[GGA-PBEsol] monoclinic gallium aluminum nitride (GaAl3N4) (Cm): theoretical Eg^dir = 3.463 eV; vs lab value: Al0.75Ga0.25N (alloy, wurtzite, P63mc): band gap = 5.25 eV (film, 300 K, deep-UV photoluminescence)
[HSE] epsilon-InSe (P-6m2): theoretical Eg^dir = 1.032 eV; vs lab value: band gap = 1.31 eV (4 K, near-band-edge photoluminescence peak)
[GW (G0W0@PBE)] orthorhombic gallium vanadium sulfide (GaVS4) (Cmcm), +1.6% biaxial strain parallel to (001): theoretical Eg^dir = 1.279 eV
[HSE06@PBE] cubic Ge5SiN8 (F-43m), +4.5% [111] uniaxial strain, lateral dimensions fixed: theoretical Eg^dir = 2.814 eV
[DFT-LDA] monoclinic Te2As2S (C2/m), +2.4% equibiaxial strain in (100), other strain components zero (remark: doubtful: the gap is so narrow that the bands may be crossed or inverted): theoretical Eg^dir = 0.288 eV
[PBEsol+D3] defect chalcopyrite cadmium thioaluminate, +1.2% biaxial strain parallel to (110): theoretical Eg^dir = 2.811 eV; vs lab value: unstrained CdAl2S4 (tetragonal, I-4): band gap = 4.2 eV (approximate)
[HSE03] CdPbO2, sheet, -2% biaxial strain in its plane: theoretical Eg^dir = 3.537 eV
[DFT-LDA] K2PtSeS (Pmmm), -2.4% biaxial strain in the (001) plane: theoretical Eg^dir = 1.492 eV
[GW (G0W0@PBE)] cubic strontium titanate (Pm-3m), -0.8% biaxial strain parallel to (001): theoretical Eg^dir = 3.615 eV; vs lab value: unstrained SrTiO3 (perovskite, Pm-3m): smallest direct gap = 3.75 eV (ellipsometry)
[GGA-PBEsol] orthorhombic Si2CN4 (Aea2), -1.2% biaxial strain parallel to (001): theoretical Eg^dir = 4.348 eV
[GGA-PBEsol] tetragonal cesium zinc bromide (Cs3ZnBr5) (I4/mcm), -4.5% equibiaxial strain in (001), other strain components zero: theoretical Eg^dir = 3.814 eV
[PBE+D3(BJ)] hexagonal GeSiC2 (P-6m2), +1% strain applied along the [0001] axis: theoretical Eg^dir = 1.554 eV
[HSE06@PBE] tetragonal barium strontium zirconium oxide (BaSrZr2O6) (P4/mmm): theoretical Eg^dir = 5.457 eV
[DFT-LDA] cubic HgSO4 (mercuric sulfate) (F-43m): theoretical Eg^dir = 1.952 eV
[HSEsol] monoclinic SrC2N2S2 (C2/c), -2.4% [010] uniaxial strain, lateral dimensions fixed: theoretical Eg^dir = 4.857 eV
[r²SCAN] rhombohedral HgZnSSe (R3m): theoretical Eg^dir = 0.726 eV
[GW (G0W0@PBE)] perovskite-type rubidium niobate (Amm2), -3% biaxial strain parallel to (001): theoretical Eg^dir = 4.414 eV
[GGA-PBE] orthorhombic hafnium zirconium tin oxide (Hf2ZrSnO8) (Amm2): theoretical Eg^dir = 3.027 eV
[HSE06@PBE] trigonal hafnium zirconium tin sulfide (HfZrSnS6) (P3m1), +2.25% equibiaxial strain in (0001), other strain components zero: theoretical Eg^dir = 2.605 eV
[HSE06@PBE] MgGeN2 (R-3m), -2% biaxial strain in the (0001) plane: theoretical Eg^dir = 4.382 eV; vs lab value: MgGeN2 (Pna21): band gap = 4.28 eV (film, optical transmittance)
[HSE06@PBE] rhombohedral tin cadmium sulfide (SnCdS2) (R-3m): theoretical Eg^dir = 1.151 eV
[HSE] rhombohedral magnesium cadmium zinc oxide (Mg2CdZn2O5) (R3m), +3% strain applied along the [0001] axis: theoretical Eg^dir = 1.981 eV
[r2SCAN+SOC] cubic Tl2LiSbI6 (Fm-3m): theoretical Eg^dir = 2.103 eV
[HSE] trigonal Al4Se3S (P3m1), -0.5% biaxial strain parallel to (0001): theoretical Eg^dir = 3.195 eV